GaAl3P2As2 (P-4m2), neutral Al-on-Ga antisite, 32-atom cell by PBEsol+D3(BJ) => calculated widest band gap in the vicinity of the Fermi level 1.387 eV, calculated occupied-unoccupied gap 1.387 eV
InGa2AlP4 (Amm2), neutral P-on-Ga antisite (site 1 of 2), 32-atom cell by DD-r2SCANH => calculated widest band gap in the vicinity of the Fermi level 0.490 eV, calculated occupied-unoccupied gap 0.000 eV, net spin magnetic moment per cell 0.000 Bohr magnetons, highest spin magnetic moment among all atomic sites 0.000 Bohr magnetons
InSnBr$_{3}$ (R3c), Cd replacing In, 1 in 6 by DFT (r2SCAN) => calculated widest band gap in the vicinity of the Fermi level 1.755 eV, calculated occupied-unoccupied gap 0.000 eV
HfAsO$_{4}$F (C2/m) by WC => calculated widest band gap in the vicinity of the Fermi level 4.606 eV, calculated occupied-unoccupied gap 4.606 eV
monoclinic WO3 (P21/c) by hybrid DFT (HSE06) => calculated widest band gap in the vicinity of the Fermi level 2.696 eV, calculated occupied-unoccupied gap 2.696 eV; vs measured: band gap = 2.7 eV (n-type)
Ruddlesden-Popper dibarium stannate by hybrid DFT (HSE06) => calculated widest band gap in the vicinity of the Fermi level 4.448 eV, calculated occupied-unoccupied gap 4.448 eV
2H-stannic sulfide (P$\bar{3}$m1), Pt replacing Sn, 1 in 9 by r2SCAN+rVV10 => calculated widest band gap in the vicinity of the Fermi level 1.855 eV, calculated occupied-unoccupied gap 1.855 eV; vs measured: undoped SnS2 (P-3m1): band gap = 2.17 eV
WMoS4, neutral S-on-W antisite in a sheet, 24-atom cell by hybrid DFT (HSE06) => calculated widest band gap in the vicinity of the Fermi level 0.682 eV, calculated occupied-unoccupied gap 0.682 eV
In$_{3}$Al$_{3}$As$_{4}$Sb$_{2}$ (C222), neutral In vacancy (next to 2 As and 2 Sb), 24-atom cell by hybrid DFT (HSE06) => calculated widest band gap in the vicinity of the Fermi level 0.754 eV, calculated occupied-unoccupied gap 0.000 eV
Lu$_{3}$ScO$_{6}$ (R$\bar{3}$), La replacing Sc (site 1 of 2), 1 in 4 by hybrid DFT (HSE06) => calculated widest band gap in the vicinity of the Fermi level 5.421 eV, calculated occupied-unoccupied gap 5.421 eV
calcium pyroniobate (Ca$_{2}$Nb$_{2}$O$_{7}$) (Fd$\bar{3}$m), Fe replacing Nb, 1 in 8 by DFT (r2SCAN) => calculated widest band gap in the vicinity of the Fermi level 0.231 eV, calculated occupied-unoccupied gap 0.171 eV; vs measured: undoped Ca2Nb2O7 (phase not stated): band gap = 4.3 eV (powder)
Sc$_{5}$AlN$_{6}$ (Cmmm) by hybrid DFT (HSE06) => calculated widest band gap in the vicinity of the Fermi level 1.192 eV, calculated occupied-unoccupied gap 1.192 eV
Ga2SSeTe (Cc), As substituting for Se, 1 in 6 by hybrid DFT (HSE06) => calculated widest band gap in the vicinity of the Fermi level 2.219 eV, calculated occupied-unoccupied gap 0.000 eV
CuBC4N4 (P-43m), Rh substituting for Cu, 1 in 4 by hybrid DFT (HSE06) => calculated widest band gap in the vicinity of the Fermi level 3.947 eV, calculated occupied-unoccupied gap 3.947 eV
Li$_{2}$ZnGeSe$_{4}$ (Pc) by hybrid DFT (HSE06) => calculated widest band gap in the vicinity of the Fermi level 2.893 eV, calculated occupied-unoccupied gap 2.893 eV; vs measured: band gap = 2.5 eV (powder, diffuse reflectance)
Al$_{7}$P$_{4}$Sb$_{3}$ (R3), neutral Sb vacancy, 42-atom cell by DFT-LDA (remark: doubtful: the moment doesn't fit the electron count, so bands are partly filled on this k-mesh) => calculated widest band gap in the vicinity of the Fermi level 0.631 eV, calculated occupied-unoccupied gap 0.000 eV